Compound & Symmetry & System & experiment & Theory & Remark & Result \\
\hline
Hg$_{3}$Ca$_{2}$Ge & R-3m & ε_[11-20] = +1%, uniaxial & - & GGA-PBE & - & length of lattice vector a 5.880 Å; c lattice constant 15.12 Å; mass per unit volume 8.243 g/cm3; average nearest-neighbour interatomic distance 3.117 Å; smallest first-neighbour distance of germanium 3.040 Å; maximum first-shell bond length around germanium 3.042 Å \\
NiLaSi & I4$_{1}$md & - & - & MACE-MPA-0 (machine-learned potential) & - & volume 20.5 Å3/atom \\
Co$_{3}$Si & P6$_{3}$/mmc & ferromagnetic order & - & r2SCAN meta-GGA & doubtful: it includes the strain energy of another functional's geometry & ΔE$_{f}$ -0.16 eV per atom \\
NiHfSi & F-43m & ε_[001] = +0.75%, uniaxial & - & GGA-PBEsol & - & lowest optical-branch frequency at the BZ center (negative for an imaginary mode) 244.8 1/cm \\
Cr$_{3}$VB$_{3}$C & Amm2 & (001) plane strained biaxially by +1.6% & - & r2SCAN meta-GGA & - & average DOS within approximately ±0.2 eV of the Fermi level 0.625 states/eV per atom \\
GeTiO$_{3}$ & P4mm & - & - & HSE06 hybrid DFT & - & calculated electronic band gap 3.01 eV \\
B2Te5 & I4/m & - & - & PET-OMat-S (machine-learned potential) & - & volume 28.7 Å3/atom \\
ZnAuSc$_{2}$Ge$_{2}$ & Pmm2 & - & - & GGA-PBEsol & - & mass per unit volume 7.976 g/cm3; average nearest-neighbour interatomic distance 2.603 Å; length of lattice vector a 3.239 Å; lattice parameter b 4.305 Å; c lattice constant 7.430 Å; mean distance d$_{avg}$ of the 3 nearest atoms from the Zn site 2.443 Å \\
Ga2AlPAs2 & P3m1 & +1.5% biaxial strain in the (11-20) plane, other dimensions held & - & GGA-PBEsol & doubtful & total (electronic + ionic) dielectric constant 14.0 \\
LaAl2Ga2 & P-3m1 & - & - & PBE+D3(BJ) & - & volume 22.4 Å3/atom \\
MnP-type iron(III) phosphide & - & -3% biaxial strain parallel to (010), zero out-of-plane strain & - & GGA-PBEsol & doubtful & average DOS within approximately ±0.2 eV of the Fermi level 0.364 states/eV per atom \\
SnPbSTe & Pmm2 & - & - & GGA-PBE & doubtful: it includes the strain energy of another functional's geometry & ΔE$_{f}$ -0.32 eV per atom \\
SnHfSSe$_{3}$ & P3m1 & (0001) plane strained biaxially by -3% & - & PBE+D3(BJ) & - & volume 23.3 Å3/atom \\
SnBrI & - & free-standing 2D crystal, lattice fixed to that of PbBrI & - & PW91 & doubtful & conduction band minimum below the vacuum level 3.86 eV \\
Mn$_{2}$SeTe & P-6m2 & ε_[0001] = -2.4%, uniaxial & - & AM05 & doubtful & average DOS within approximately ±0.2 eV of the Fermi level 0.282 states/eV per atom \\
CdSr$_{2}$GeO$_{5}$ & Pmm2 & - & - & MACE-MPA-0 (machine-learned potential) & - & volume 16.0 Å3/atom \\
CuGaCl4 & Cmmm & - & - & PBE+D3(BJ) & - & mass per unit volume 3.655 g/cm3; average nearest-neighbour interatomic distance 2.396 Å; length of lattice vector a 7.919 Å; lattice parameter b 8.854 Å; c lattice constant 3.565 Å; avg. 1NN shell distance (Cl site) 2.404 Å \\
SnTiS$_{4}$ & - & free-standing 2D crystal & - & DFT-LDA & - & average DOS within approximately ±0.2 eV of the Fermi level 0.157 states/eV per atom \\
polar orthorhombic hafnium dioxide & Pca2$_{1}$ & - & - & r2SCAN meta-GGA & - & average electron effective mass 1.88 mₑ \\
TaHfSi$_{4}$ & Amm2 & - & - & PET-OMAD-S (machine-learned potential) & - & K$_{0}$ 149 GPa \\
Sn$_{2}$S$_{3}$Se & P3m1 & - & - & PBE0@PBE & - & calculated electronic band gap 2.20 eV \\
Ba$_{2}$SbI & P4/mmm & (001) plane strained biaxially by +0.8% & - & r2SCAN meta-GGA & - & average DOS within approximately ±0.2 eV of the Fermi level 0.106 states/eV per atom \\
Co$_{6}$WTa & P-6m2 & (10-10) plane strained biaxially by -2% & - & GGA-PBE & - & volume 11.5 Å3/atom \\
L12 AuPd$_{3}$ & - & +2% biaxial strain parallel to (110), zero out-of-plane strain & - & GGA-PBEsol & doubtful & average Fermi velocity 2.480 10⁵ m/s \\
GaTeCl & - & sheet & - & r2SCAN meta-GGA & - & calculated electronic band gap 2.72 eV \\
cubic V$_{2}$AlO$_{4}$ & - & initial structure: Fd-3m & volume 9.82 Å³/atom (diffraction) & DFT-LDA & doubtful & volume 9.2 Å3/atom \\
Rb$_{5}$Cs$_{3}$O$_{4}$ & Cm & ordered, space group Cm, 42% unlike pairs & - & HSE06+D3(BJ) & - & calculated electronic band gap 1.48 eV \\
MoTiN$_{2}$ & R-3m & - & - & MACE-MPA-0 (machine-learned potential) & - & volume 9.9 Å3/atom \\
Ni$_{2}$LaPbS$_{6}$ & Fm-3m & - & - & revPBE & doubtful: it includes the strain energy of another functional's geometry & ΔE$_{f}$ -0.42 eV per atom \\
ZrAl$_{2}$BaO$_{6}$ & R32 & - & - & r2SCAN meta-GGA & doubtful: it includes the strain energy of another functional's geometry & ΔE$_{f}$ -3.18 eV per atom \\
YAlO$_{3}$ (yttrium monoaluminate) & R3m & - & - & SevenNet-0 (machine-learned potential) & - & lowest optical-branch frequency at the BZ center (negative for an imaginary mode) 184.7 1/cm \\
BiAsPI & P3m1 & - & - & PBE+D3 & - & average DOS within approximately ±0.4 eV of the Fermi level 0.393 states/eV per atom \\